DFT results

Task: estimate the PET-MAD-S 1.6 (machine-learned potential) result for rhombohedral CGe8Sn in No. 160 (remark: without LO-TO splitting).
Answer: ω_max(Γ) 631 1/cm

Task: estimate the optB88-vdW result for the (100) surface of orthorhombic BaLaNO in No. 29 (7.4 Å film).
Answer: VBM depth below vacuum 1.73 eV

Task: estimate the r2SCAN meta-GGA result for a (110)-oriented film of AlPt2Ti (about 8 Å thick, with Sn for the outermost Al).
Answer: DOS within ~0.2 eV of E_F 0.761 states/eV per atom

Task: estimate the optB88-vdW result for rhombohedral C3Nb2Zr2 in No. 166.
Answer: DOS within ~0.4 eV of E_F 0.533 states/eV per atom

Task: estimate the r2SCAN meta-GGA result for an Al_In center in tetragonal In2Ir2Sr in No. 139 (1 in 10).
Answer: cell parameter a 4.475 angstrom, unit-cell parameter c 11.04 angstrom, average distance from the dopant site to its 4 nearest neighbors 2.588 angstrom and per-atom volume change ΔV/V_0 -1.536 %

Q: What does r2SCAN meta-GGA give for a V_Al^{0} center (site 2 of 3) in tetragonal Al6GaN8Y in No. 111 (32-atom cell)?
A: The computed largest E_g near the Fermi energy is 1.864 eV and the computed HOMO-LUMO energy gap ΔE_HL is 0.000 eV.

Task: estimate the r2SCAN meta-GGA result for an I_Te center in tetragonal Te2Zr3 in No. 139 (1 in 10).
Answer: DOS within ~0.4 eV of E_F 0.572 states/eV per atom

Q: What does r2SCAN meta-GGA give for V substituting for Ga in delafossite CuGaO2 in R-3m (14.3% V)?
A: The lowest photon energy hν with α ≥ 10 μm⁻¹ is 3.042 eV, the reflectance at 589 nm is 19.46 %, the 589 nm refractive index is 2.578, the absorption index k at 589 nm is 0.037, the 193 nm refractive index is 1.887 and the absorption index k at 193 nm is 0.793.

Task: estimate the revTPSS result for a Kr_i^{0} center in trigonal Cl6LiPbRb in No. 149 (27-atom cell).
Answer: computed largest E_g near the Fermi energy 4.256 eV and computed HOMO-LUMO energy gap ΔE_HL 1.912 eV

Q: What does HSE06+D3 give for a free-standing 2D crystal of monoclinic PtSSe in No. 12 (2 layers)?
A: The VBM depth below vacuum is 5.87 eV.

Q: What does r2SCAN+SOC give for the (100) surface of orthorhombic Ge2Hf2NbTa in No. 71 (3.8 Å film)?
A: The electron work function is 3.93 eV.

Experiment gives undoped CuGaS2 (chalcopyrite, I-42d) a band gap of 2.4 eV.
Task: estimate the DFT (PBEsol) result for a Sn_Cu center in chalcopyrite CuGaS2 (1 in 8).
Answer: computed largest E_g near the Fermi energy 0.727 eV and computed HOMO-LUMO energy gap ΔE_HL 0.000 eV